[r2SCAN] HfO4W (space group P2_1/c, No. 14): bulk modulus = 230 GPa
[r2SCAN] Ga2S5SrZn (space group P1, No. 1): formation energy = -1.2 eV/atom
[r2SCAN+D4] tellurium dioxide (space group P2_1/c, No. 14): volume = 16 Å³/atom; vs measured: TeO2 (P41212): volume 14.66 Å³/atom (diffraction)
[r2SCAN] CoO3Tc(01-15) slab (space group R-3, No. 148): surface energy = 1.3 J/m2
[r2SCAN] NSc3 (space group R-3m, No. 166): volume = 18 Å³/atom
[r2SCAN] Li7CrN4 (space group P-43m): formation energy = -0.7 eV/atom
[r2SCAN] AlPt2 (space group Pnma, No. 62), spin-paired calculation: density = 15.84 g/cm³, cohesive energy = 5.88 eV/atom, states at Fermi level = 0.376 per eV per atom
[r2SCAN] Ag4NiPa (space group F-43m, No. 216): formation energy = 0.3 eV/atom
[r2SCAN] Cr2Si (space group Immm, No. 71): net magnetic moment = 0.6 μB/atom
[r2SCAN] Ag3GaSe4Sr (space group I222, No. 23): density = 6.24 g/cm³, energy above competing phases = 38 meV/atom, cohesive energy = 3.37 eV/atom, states at Fermi level = 0.01 per eV per atom
[HSE06] KBa2Be2(BC4O12)(CO3)2 (space group C2): Young's modulus in HSE06 = 54 GPa, shear modulus = 21 GPa, bulk modulus = 40 GPa, shear modulus of the softest plane and direction = 8.0 GPa, share of the volume's shrinking that falls along the least compressible direction = -15.2 %
[r2SCAN] bismuth indate(010) slab (space group Cmc2_1, No. 36): surface energy = 0.7 J/m2
[r2SCAN+rVV10] P3Re2RuZn2 (space group P2_1/m, No. 11): formation energy = 0.0 eV/atom
[r2SCAN+DMFT at 600 K with a fixed double counting] AsCrTi (space group P-62m, No. 189), double counting: fixed, bands: r2scan, kelvin: 600: magnetic ions' share of the states at the poorer edge of the gap by DMFT, taken as 0 if there is no gap or a wide band sets it = 0.00 %
[r2SCAN+rVV10] Ta3Te5 (space group C2/m, No. 12): density = 9.22 g/cm³, energy above competing phases = 9 meV/atom, cohesive energy = 5.10 eV/atom, states at Fermi level = 0.32 per eV per atom
[r2SCAN+U] AlCu5FeO13Rh5 (space group P3m1, No. 156): energy above competing phases = 15 meV/atom
[G0W0@r2SCAN] O24Tm3Y13 (space group P1, No. 1) (remark: 4f levels left out): least direct gap by G0W0 from r2SCAN = 6.22 eV, excess of the least direct gap over the band gap by G0W0 from r2SCAN = 0.02 eV
[r2SCAN+U] Fe3GaK4O8 (space group P-4, No. 81): net magnetic moment = 0.0 μB/atom
[r2SCAN] Pd8Pb (space group I4/mmm), (411) surface: surface energy = 1.4 J/m2
[r2SCAN] CuMgO2 (space group I4_1/amd, No. 141): shear modulus = 88 GPa, Young's modulus = 221 GPa
[r2SCAN] Ga2Si (space group P6_3/mmc, No. 194): computed band gap = 0.0 eV
[r2SCAN+rVV10] In23C40F37 (space group P1): formation energy = -1.4 eV/atom
[r2SCAN] Cu5InTe4 (space group P1): formation energy = -0.1 eV/atom
[r2SCAN+U] Al2Ti3O5 (space group P-1): density = 4.30 g/cm³, energy above competing phases = 92 meV/atom, states at Fermi level = 0.07 per eV per atom